1. In in R3̄m: r2SCAN D(E) averaged from about 0.4 eV below to about 0.4 eV above E_F 0.404 states/eV per atom, highest Γ-point phonon frequency of the simulation cell 136.6 cm^-1
2. Pb3Hg3S2Se4 in P4mm: r2SCAN ΔE_f -0.35 eV/atom
3. Au in Im-3m: revPBE (remark: doubtful) D(E) averaged from about 0.2 eV below to about 0.2 eV above E_F 0.290 states/eV per atom
4. Co₃Sn₂S₂ in R3̄m: r2SCAN (remark: doubtful: it includes the strain energy of another functional's geometry) ΔE_f -0.30 eV/atom
5. SrCl₂ in I4₁/amd: SevenNet-l3i5 (machine-learned potential) cell volume per atom 37.9 Å³ per atom; vs measured: SrCl2 (Fm-3m): volume = 28.30 Å³/atom (diffraction)
6. HfTa₃Si₄ in Pmma: LDA theoretical density 11.08 g/cm³, average nearest-neighbor distance 2.583 Å, unit-cell parameter a 3.549 Å, b-axis lattice constant 7.530 Å, c-axis lattice parameter 9.346 Å, average nearest-neighbor distance at the 12-coordinate Ta site 2.841 Å
7. Tl₃NbS₂Se₂ in Fmm2: HSE06@PBE calculated electronic band gap 2.39 eV
8. CuPt-ordered Ga₂PAs in R3m: LDA lowest ω_opt(Γ) (< 0 if imaginary) 70.64 cm^-1
9. NiCuMg in P3m1: WC ΔE_f 0.16 eV/atom
10. EuIn₂Si₂ in P4mm, in the CaIn₂Si₂ lattice: PBEsol calculated electronic band gap 0.00 eV
11. HfW in Cmmm: PBE theoretical density 16.28 g/cm³, average nearest-neighbor distance 2.870 Å, unit-cell parameter a 3.330 Å, b-axis lattice constant 4.746 Å, c-axis lattice parameter 4.675 Å, average nearest-neighbor distance at the 8-coordinate Hf site 2.885 Å
12. CSiO₄ in P2₁: PBEsol calculated minimum direct energy gap 6.247 eV